Simulation summary

When Sr6Ca2N4Se (R3m, No. 160) (+0.8% biaxial strain in the (0001) plane) is calculated with r²SCAN (remark: without LO-TO splitting), the highest phonon wavenumber at q = 0 (without LO–TO splitting) is 433 cm⁻¹.

When Ba3SrNb2O9 (P-3m1, No. 164) (-4.5% biaxial strain in the (10-10) plane, other dimensions held) is calculated with SevenNet-0 (machine-learned potential), the strain energy is 45.33 meV per atom and the avg. in-plane stress (+ = tension) is -11.38 GPa.

When MgWSe4 (C2/c) is calculated with rVV10, the ΔEf is -0.43 eV/atom.

We ran HSE on cubic BaMoO3 (-1% uniaxial strain along [001]) and found that its calculated band gap is 0.00 eV.

We ran GGA-PBEsol on ScRuCoP2 (I-4m2, No. 119) and found that its K0 is 199 GPa.

We ran LDA on MoW3Ir2Ni2 (Fmm2) (remark: doubtful: it includes the strain energy of another functional's geometry) and found that its mixing enthalpy with respect to Pmmm Mo2IrNi and Pmmm W2IrNi is -2.060 meV per atom.

We ran HSE on Zn2Cd3Te5 (I-4m2, No. 119) and found that its calculated smallest direct gap is 1.710 eV. Experiment gives Zn0.40Cd0.60Te (alloy, F-43m) a band gap of 1.84 eV (film, 4.5 K, exciton photoluminescence plus binding energy).

When BaCuZn2 (R3m, No. 160) is calculated with r²SCAN, the bulk resistivity at room temperature is 29.0 uOhm cm.

When TiSnS4 (P-3m1) (+0.75% biaxial strain in the (0001) plane) is calculated with TASK, the calculated band gap is 0.93 eV.

We ran HSE on Mg3MoW2Rh6 (Cmmm, No. 65) and found that its ΔEf is -0.41 eV/atom.

We ran WC on Cd5MgS4Se2 (Pmm2, No. 25) and found that its ΔEf is -0.74 eV/atom.

When NbPdCu4 (F-43m, No. 216) is calculated with GGA-PBEsol, the ΔEf is -0.11 eV/atom.

When Hf2VRu (P4/mmm, No. 123) is calculated with rSCAN (remark: not the ground state), the cell volume per atom is 17.6 A^3/atom.

When Co2HfGa (P4/mmm, No. 123) (+3% biaxial strain in the (001) plane, other dimensions held) is calculated with HSE, the lowest zone-center optical phonon frequency (negative if imaginary) is 93.00 cm⁻¹.

We ran HSE on Cs5AuS2Se (P4/mmm, No. 123) and found that its me* is 0.44 mₑ.

We ran LDA on SnGeO4 (Cmmm, No. 65) and found that its cell volume per atom is 10.5 A^3/atom.